Calculated properties

* GaAl5P5As (Cm): GGA-PBE cell length a 17.07 Å, lattice parameter b 3.921 Å, c 7.841 Å, β angle of the conventional unit cell 103.3 deg
* wurtzite CdSe: GGA-PBE cell length a 4.383 Å, c 7.154 Å; vs experimental value: a = 4.3, c = 7.011 Å (hexagonal, 297 K)
* Cs2PdCl4 (P4/mmm): GGA-PBEsol cell length a 7.380 Å, c 4.619 Å; vs experimental value: a = 7.416, c = 4.679 Å (diffraction)
* AgCd2CCl (Pm): GGA-PBE cell length a 4.426 Å, lattice parameter b 4.638 Å, c 4.638 Å
* NbMoN2 (Pmm2): GGA-PBEsol cell length a 2.834 Å, lattice parameter b 2.888 Å, c 5.006 Å
* Janus SnSSe: PBE+D3(BJ) cell length a 3.749 Å, c 5.898 Å, density 5.315 g cm⁻³, mean NN distance 2.640 Å, average interlayer spacing 5.898 Å
* TiO2, thin (100)-oriented layer, ~14 Å thick: GGA-PBE cell length a 2.968 Å, lattice parameter b 4.647 Å, mean NN distance 1.873 Å, vertical distance between the top and bottom atoms 13.57 Å
* In3Ga2As5 (I-4m2), Te_{As} center (next to 4 In), 20% Te doping: GGA-PBE cell length a 4.355 Å, c 31.23 Å, average distance from the dopant site to its 4 nearest neighbors 2.945 Å, volume change per atom 8.785 %